Simulation summary

Formula	Symmetry	System	Theory	Result	lab value
Ag₂AlGaSe₄	I4̄	biaxial ε_∥ = +1.6%, (001) plane	r2SCAN meta-GGA	lattice parameter along the a axis 6.101 Å; length of lattice vector c 10.69 Å; density 5.242 g/cm3; mean NN distance 2.472 Å; minimum first-shell coordination distance d_min of Ga 2.425 Å; longest Ga–neighbour distance in the first coordination sphere 2.425 Å	-
C₈H₇BrO₂Ru	P1̄	-	r²SCAN+D3(BJ)	lattice parameter along the a axis 6.740 Å; b-axis lattice constant 7.477 Å; length of lattice vector c 9.596 Å; density 2.332 g/cm3; mean NN distance 1.232 Å	a = 6.108, b = 6.854, c = 11.658 Å (single crystal, 150 K, single-crystal X-ray diffraction, on the paper's own axes)
Ta6WMo5	Immm	-	r2SCAN meta-GGA	lattice parameter along the a axis 4.548 Å; b-axis lattice constant 6.433 Å; length of lattice vector c 13.67 Å; density 14.53 g/cm3; mean NN distance 2.784 Å	-
CoMn₃	I4/mmm	-	DFT (PBEsol)	lattice parameter along the a axis 3.443 Å; length of lattice vector c 13.73 Å; density 9.133 g/cm3; mean NN distance 2.427 Å	-